Calculated properties

hexagonal YH3O3 (P63/m), (0001) surface, 8.7 Å film by r²SCAN => E_vac − E_CBM 1.13 eV
Nb4AlC2As (P-6m2) by r²SCAN => lattice constant a 3.230 Å, c-axis lattice parameter 12.86 Å, mass per unit volume 7.113 g/cc, mean NN distance 2.342 Å, shortest interatomic distance 2.193 Å
Ta2CrRu3 (R-3m) by r²SCAN => atomic volume 14.9 Å3/atom
HfZrCTe (P-3m1), neutral C vacancy (next to 6 Zr), 32-atom cell, from the pure elements by OFR2 (remark: doubtful: it includes the strain energy of another functional's geometry) => E_form 3.18 eV
orthorhombic ordered In0.125Ga0.875P (Amm2, No. 38), As atom occupying a P lattice site (site 3 of 4), 1 out of 16 by r²SCAN => lattice constant a 7.815 Å, unit-cell edge length b 7.813 Å, c-axis lattice parameter 11.03 Å, mean distance between the dopant and its 4 nearest neighbours 2.434 Å, relative change in volume per atom 0.723 %
rhombohedral W2Co3Ni3 (R32, No. 155), (10-10) facet, 5.8 Å thick by WC (remark: doubtful: it includes the strain energy of another functional's geometry) => specific surface energy 3.39 J m⁻²
orthorhombic ordered BeZnS0.5Te1.5 (Pmm2, No. 25) by HSE06 => lattice constant a 4.012 Å, unit-cell edge length b 4.041 Å, c-axis lattice parameter 11.46 Å, mass per unit volume 5.037 g/cc, mean NN distance 2.431 Å, mean bond length at the Zn site for 4-fold coordination 2.554 Å
tetragonal TmCrO4 (I4_1/amd, No. 141) by PBEsol (remark: doubtful: a reported test of magnetic order or of stability may not show what is said of it) => net magnetization 0.17 μB/atom
tetragonal ordered Ta0.1Nb0.9 (P4/mmm, No. 123), (101) facet, 9.6 Å thick by HISS => E_vac − EF 3.53 eV
monoclinic Cr3CoTe8 (C2/m, No. 12), two-dimensional crystal, 1-layer-thick film by rVV10 => E_vac − EF 5.24 eV
MgTiTa2O8 (C2), neutral Ta vacancy (8-fold site), 48-atom cell by PBEsol => total spin moment per cell 5 Bohr magnetons, maximum spin magnetic moment on a single atom 0.547 Bohr magnetons
monoclinic ordered VW2.5Mo2.5 (C2/m, No. 12), neutral vanadium vacancy, 36-atom supercell, referenced to the pure elements by r2SCAN+SOC (remark: doubtful: it includes the strain energy of another functional's geometry) => E_form 4.12 eV
rhombohedral Ba2Pd6SnP (R-3m, No. 166) by LDA (remark: doubtful: the average over energy may be far from the value at the Fermi level itself, and can even change the other way) => density of states within about 0.4 eV of the Fermi energy 0.392 states/eV per atom
monoclinic ordered Sn0.5Si3.5C (Cm, No. 8), neutral interstitial Li, 30-atom supercell, referenced to the pure elements by r2SCAN+SOC => E_form 0.33 eV
1T-Li2NiO2 by HSE06 => lattice constant a 3.087 Å, c-axis lattice parameter 5.024 Å, mass per unit volume 4.188 g/cc, mean NN distance 1.938 Å, shortest interatomic distance 1.889 Å [experiment: a = 3.095, c = 5.07 Å (powder neutron diffraction)]
monoclinic Tl2Se3 (C2/c, No. 15), (010) facet, 6.3 Å thick by r²SCAN => mean NN distance 2.689 Å, film thickness t from the outermost nuclear positions 4.126 Å, shortest interatomic distance 2.380 Å
monoclinic LiMgFeO3 (C2, No. 5) by PBEsol => maximum spin magnetic moment on a single atom 3.753 Bohr magnetons
NbSnPtS6 (P3m1) by HSE06 => density of states within about 0.4 eV of the Fermi energy 0.185 states/eV per atom
tetragonal MgYAu2 (P4/mmm, No. 123), (110) facet, 9.6 Å thick by MS0 => E_vac − EF 3.45 eV
cubic SrPb3 (Pm-3m, No. 221) by OFR2 => density of states within about 0.4 eV of the Fermi energy 0.439 states/eV per atom
wurtzite-stannite Cu2HgSiSe4, Bi atom occupying a Cu lattice site, 1 out of 8 by r²SCAN (remark: doubtful: the result may have an error that comes from the set-up or the analysis) => mean distance between the dopant and its 4 nearest neighbours 2.888 Å
rhombohedral Mo2CrMn3 (R-3m, No. 166), Ni atom occupying a Cr lattice site, 1 out of 4 by r²SCAN => density of states within about 0.4 eV of the Fermi energy 1.193 states/eV per atom
zincblende ZnS (F-43m, No. 216), Au atom occupying a Zn lattice site, x_Au = 3.7% by DD-RSH-CAM => total spin moment per cell 1 Bohr magnetons, maximum spin magnetic moment on a single atom 0.272 Bohr magnetons
monoclinic Na2HOBr (P2_1/m, No. 11), (010) facet, 3.7 Å thick by MACE-MPA-0+D3(BJ) (machine-learned potential) (remark: doubtful) => specific surface energy 0.43 J m⁻²
tetragonal Pd4Ag3 (I4/mmm, No. 139), (001) facet, 14.0 Å thick by rev-vdW-DF2 => E_vac − EF 4.67 eV
trigonal Ba3MnGe2O8 (P-3m1, No. 164), neutral Mn antisite on the Ge site, 28-atom supercell, referenced to the pure elements by r²SCAN => E_form 0.51 eV
tetragonal TaNb2Si2 (P4/mbm, No. 127), neutral Nb vacancy, 30-atom supercell, referenced to the pure elements by r²SCAN => E_form 2.60 eV
monoclinic Ba2Ta2O7 (C2/m, No. 12), (110) facet, 12.4 Å thick by MACE-MPA-0 (machine-learned potential) => specific surface energy 0.48 J m⁻²
rhombohedral Pd3AuBi6Sb2 (R-3, No. 148), (0001) facet, 7.9 Å thick by r²SCAN (remark: doubtful: the cells may differ in a second way, such as a distortion that only some of them made, so their differences needn't come from the stated change) => density of states within about 0.2 eV of the Fermi energy 0.473 states/eV per atom
rhombohedral In2PbMnCl6 (R-3, No. 148), neutral In vacancy, cell size N_atoms = 30 by revPBE0 => theoretical energy gap between occupied and unoccupied states 0.000 eV, total spin moment per cell 14 Bohr magnetons, maximum spin magnetic moment on a single atom 4.523 Bohr magnetons
tetragonal YSc2N3 (P4/nmm, No. 129), (100) facet, 9.8 Å thick by vdW-DF-cx (remark: doubtful: it includes the strain energy of another functional's geometry) => specific surface energy 2.56 J m⁻²
CaNiIn2, (001) film, about 8 Å thick, with Sn for the outermost In by AM05 => E_vac − EF 3.93 eV